Computed values

[PBEsol] CuAlSO (P2/m, no. 10) (remark: doubtful): mean electronic dielectric constant ε∞ = 7.396, n∞ (orientational average) = 2.720
[r²SCAN] α-PbO2-type GeO2 (Pbcn): mean electronic dielectric constant ε∞ = 4.106, n∞ (orientational average) = 2.026 [lab value: GeO2 (P42/mnm): electronic permittivity 4.1 (in the basal plane); GeO2 (amorphous): refractive index 1.616 (at 589 nm)]
[PBEsol] SrCa₂Zr₃N₆ (C2/m, no. 12) (remark: doubtful): mean electronic dielectric constant ε∞ = 11.06, n∞ (orientational average) = 3.326
[LDA] TiHf₂O₆ (P3̄1m, no. 162): mean electronic dielectric constant ε∞ = 6.314, n∞ (orientational average) = 2.513, optical anisotropy Δn (ne − no) = -0.092
[PBEsol] RbKPdBr2Cl2 (P2/m) (remark: doubtful): mean electronic dielectric constant ε∞ = 3.004, n∞ (orientational average) = 1.733
[PBEsol] ZrNb₃O₆ (R3̄, no. 148) (remark: doubtful): mean electronic dielectric constant ε∞ = 7.367, n∞ (orientational average) = 2.714
[PBEsol] BaAg₂HfSe₂S₂ (C2, no. 5) (remark: doubtful): mean electronic dielectric constant ε∞ = 7.790, n∞ (orientational average) = 2.791
[SOGGA11] MgPo (F4̄3m, no. 216): mean electronic dielectric constant ε∞ = 5.832, n∞ (orientational average) = 2.415, optical anisotropy Δn (ne − no) = 0.000
[PBEsol] SrCoO₆Br (P312, no. 149), under uniaxial strain of +1% in the [0001] direction, other dimensions fixed (remark: doubtful): mean electronic dielectric constant ε∞ = 7.982, n∞ (orientational average) = 2.825
[PBEsol] MgCdZn₂Te₂S₂ (Cm, no. 8) (remark: doubtful): mean electronic dielectric constant ε∞ = 7.043, n∞ (orientational average) = 2.654
[PBEsol] Sr₃CaSO₃ (Pm3̄m, no. 221): mean electronic dielectric constant ε∞ = 4.340, n∞ (orientational average) = 2.083, optical anisotropy Δn (ne − no) = 0.000
[r²SCAN] monoclinic Cu₂SiS₃, under uniaxial strain of +3.6% in the [001] direction, other dimensions fixed (remark: doubtful): mean electronic dielectric constant ε∞ = 8.153, n∞ (orientational average) = 2.855
[AK13] CsCaTlF₄ (I4mm, no. 107): mean electronic dielectric constant ε∞ = 2.347, n∞ (orientational average) = 1.532, optical anisotropy Δn (ne − no) = 0.013
[PBEsol] Mg2Cd2Zn2Se3S3 (P1): mean electronic dielectric constant ε∞ = 5.906, n∞ (orientational average) = 2.430
[PBEsol] RaSe2 (C2/c) (remark: doubtful): mean electronic dielectric constant ε∞ = 8.330, n∞ (orientational average) = 2.886
[LDA] Mg4AsPN6 (Cm): mean electronic dielectric constant ε∞ = 4.435, n∞ (orientational average) = 2.106
[PBEsol] BaInAs (P3m1) (remark: doubtful): mean electronic dielectric constant ε∞ = 17.61, n∞ (orientational average) = 4.196
[HLE16] Na2GeBr2Cl2 (Cmmm), +1% uniaxial strain along [010] (remark: doubtful): mean electronic dielectric constant ε∞ = 2.942, n∞ (orientational average) = 1.715
[r2SCAN+D3(BJ)] RbKSr₂Sb₂ (P4mm, no. 99): mean electronic dielectric constant ε∞ = 5.403, n∞ (orientational average) = 2.324
[r²SCAN] AgBC₄PN₃ (R3m, no. 160): mean electronic dielectric constant ε∞ = 2.732, n∞ (orientational average) = 1.653, optical anisotropy Δn (ne − no) = 0.227
[PBEsol] Ba₄AsBr₄Cl (Immm, no. 71): mean electronic dielectric constant ε∞ = 4.216, n∞ (orientational average) = 2.053
[EV93] BaZnO₂ (P3₁21, no. 152), -1.2% uniaxial strain parallel to [0001]: mean electronic dielectric constant ε∞ = 3.970, n∞ (orientational average) = 1.992, optical anisotropy Δn (ne − no) = 0.005
[PBEsol] Ga₄B₂N₄AsP (Cm, no. 8) (remark: doubtful): mean electronic dielectric constant ε∞ = 8.148, n∞ (orientational average) = 2.854
[PBEsol] InGaAl₄P₂As₄ (Cm, no. 8), (100) biaxial strain, ε = +2% (remark: doubtful): mean electronic dielectric constant ε∞ = 10.41, n∞ (orientational average) = 3.227
[PBEsol] Li₂BiAsO₆ (C2, no. 5): mean electronic dielectric constant ε∞ = 4.240, n∞ (orientational average) = 2.059
[PBEsol] Ca₄TeO₃ (Pm3̄m, no. 221): mean electronic dielectric constant ε∞ = 5.101, n∞ (orientational average) = 2.259, optical anisotropy Δn (ne − no) = 0.000
[r2SCAN+D3(BJ)] Br₄I₃Cl (Imm2, no. 44) (remark: doubtful: it relaxed to a cell whose proportions differ from the given one's by over 8%): mean electronic dielectric constant ε∞ = 6.687, n∞ (orientational average) = 2.586
[r2SCAN+D3(BJ)-ATM] H₄MgCdO₄ (P1, no. 1): mean electronic dielectric constant ε∞ = 2.893, n∞ (orientational average) = 1.701
[PBEsol] chalcopyrite ZnSiP₂ (I4̄2d, no. 122), -3% uniaxial strain parallel to [110] (remark: doubtful): mean electronic dielectric constant ε∞ = 10.91, n∞ (orientational average) = 3.302 [lab value: unstrained ZnSiP2 (I-42d): electronic permittivity 9.6 (in the basal plane), refractive index 3.31 (at 600 nm, in the basal plane, 300 K)]
[AK13] KAgNaIrH₆ (F4̄3m, no. 216): mean electronic dielectric constant ε∞ = 3.537, n∞ (orientational average) = 1.881, optical anisotropy Δn (ne − no) = 0.000
[r2SCAN+D3(BJ)-ATM] ZnBeSe2 (I-42d): mean electronic dielectric constant ε∞ = 6.003, n∞ (orientational average) = 2.450, optical anisotropy Δn (ne − no) = -0.032
[PBEsol+U] GaVO₄ (P2/c, no. 13): mean electronic dielectric constant ε∞ = 7.076, n∞ (orientational average) = 2.660